Computed values

crystal, space group, system, theory, remark, result, measured
Zn4AgAu5(110) surface, No. 123, 8.6 Å slab, r²SCAN, -, mean distance to the closest neighbouring atom 2.658 angstrom; vertical distance between the film's topmost and bottommost nuclei 7.095 angstrom; shortest interatomic distance 2.597 angstrom, -
PdVS2(11-20) surface, No. 187, 4.6 Å slab, HSE, doubtful: it includes the strain energy of another functional's geometry, surface energy γ 1.1 J m⁻², -
KH3O2, No. 14, "neutral oxygen vacancy (VO) (6-fold site), 24-atom cell, μ_i = μ_i(pure element)", TM, doubtful: it includes the strain energy of another functional's geometry, formation energy E_f 3.5 eV, -
Ta3B2, No. 127, "niobium atom occupying a tantalum lattice site (NbTa) (12-fold site), 1-in-24 replacement", PET-OMat-S (machine-learned potential), -, ΔE_sub 0.1 eV, -
HgS, Pmmn, "(001) surface, 12.4 Å film", HSE, -, theoretical band gap 0.2 eV, "bulk HgS (red HgS, P3121): band gap 2.1 eV"
RhTa2(100) surface, No. 140, 12.5 Å slab, GGA-PBEsol, -, work function Φ 4.1 eV, -
NiCs2Cl5(100) surface, No. 107, 18.0 Å slab, HSE, -, theoretical band gap 1.8 eV, -
HfRhCoGa, F-43m, -, GGA-PBEsol, -, lattice parameter a 6.093 angstrom; volumetric mass density 12.04 g/cm³; mean distance to the closest neighbouring atom 2.638 angstrom; average distance from Rh to its 8 nearest neighbors 2.638 angstrom, -
AlGa3In4As8, No. 6, "neutral indium vacancy (VIn) (site 1 of 4), 32-atom simulation cell", r²SCAN, -, mean outward relaxation of the nearest neighbours around the defect -0.327 angstrom; largest displacement magnitude among host-lattice atoms 0.389 angstrom, -
Ni3Rh2, No. 71, -, SOGGA, -, magnetic moment 0.7 Bohr magnetons per atom, -
NbPd2, Immm, "(010) surface, 9.8 Å film", BLYP, -, theoretical band gap 0.0 eV, -
Bi2Ga(100) surface, No. 139, 9.3 Å slab, r²SCAN, -, theoretical band gap 0.0 eV, -
TiZrHf2Se8, -, 2D sheet, HSE12, -, theoretical largest gap near E_F 1.237 eV; theoretical energy of the lowest unoccupied state relative to the highest occupied state 1.237 eV, -
GaIn3Mg12, No. 123, "gold atom occupying a magnesium lattice site (AuMg) (site 4 of 5), 1-in-48 replacement", optB88-vdW, doubtful: it includes the strain energy of another functional's geometry, ΔE_sub -0.8 eV, -
Ir4ScY3(110) surface, No. 123, 9.3 Å slab, HSE, -, theoretical band gap 0.0 eV, -
chalcopyrite cadmium germanium diphosphide, No. 122, -, r²SCAN+D3(BJ), -, theoretical largest gap near E_F 1.351 eV; theoretical energy of the lowest unoccupied state relative to the highest occupied state 1.351 eV, band gap 1.8 eV
Hf4CuZn, P4/mcc, "(101) surface, 5.9 Å film", HSE, -, work function Φ 3.7 eV, -
PbBa3O5, No. 215, -, HSE, -, heat of formation -2.1 eV per atom, -
La3CoAl3Sn2, P-62m, "(10-10) surface, 12.8 Å film", GGA-PBEsol, -, surface energy γ 0.9 J m⁻², -
SnPt2STe3Se2, Cm, -, HSE06+D3(BJ), -, theoretical band gap 0.0 eV, -
Zn2ZrY, -, "slab cut parallel to the (110) plane, thickness ≈ 7 Å, indices referred to the ordered cell, La substituted for the outermost Y", HSEsol, -, theoretical band gap 0.0 eV, -
Ga2Al4CrTi, No. 123, -, MACE-MPA-0 (machine-learned potential), -, V/N 15 Å³/atom, -
NiAs-type CuSn, -, "palladium atom occupying a tin lattice site (PdSn), 1-in-16 replacement", BEEF-vdW, -, electronic DOS in a window of about ±0.4 eV centered on the Fermi energy 0.384 states/eV per atom, -
La3AuZn2, P4/mmm, "(110) surface, 7.9 Å film", HSE, doubtful: it includes the strain energy of another functional's geometry, surface energy γ 0.9 J m⁻², -
NiRb4O4(010) surface, No. 12, 6.3 Å slab, r²SCAN, -, magnetic moment 0.2 Bohr magnetons per atom, -
AlAu4(001) surface, No. 198, 13.8 Å slab, GGA-PBEsol, -, electronic DOS in a window of about ±0.2 eV centered on the Fermi energy 0.345 states/eV per atom, -
VIn2FCl4, No. 123, -, r²SCAN, -, theoretical band gap 0.0 eV, -
Hf3Fe2Si4, No. 12, -, MACE-MPA-0 (machine-learned potential), -, bulk modulus K 162 GPa, -
strontium titanium oxide(11-20) surface, No. 148, 5.4 Å slab, GGA-PBEsol, -, theoretical smallest direct gap 3.498 eV, "bulk SrTiO3 (perovskite, Pm-3m): smallest direct gap 3.75 eV (ellipsometry)"
TaMoIr3Co3, Amm2, -, MACE-MPA-0 (machine-learned potential), -, V/N 14 Å³/atom, -
Ra2VNbO6, I4/mmm, "Gd substituting for Ra, 1 in 6", SOGGA, not the ground state; doubtful, electronic DOS in a window of about ±0.4 eV centered on the Fermi energy 0.514 states/eV per atom; spin polarization around the Fermi energy -28.99 %; total spin moment per cell 8.519 Bohr magnetons; maximum local spin moment 6.653 Bohr magnetons, -
SnGe3Te4, No. 6, "neutral tellurium on the germanium site (TeGe) (site 2 of 3), 32-atom cell, μ_i = μ_i(pure element)", DFT-LDA, doubtful: it includes the strain energy of another functional's geometry, formation energy E_f 0.8 eV, -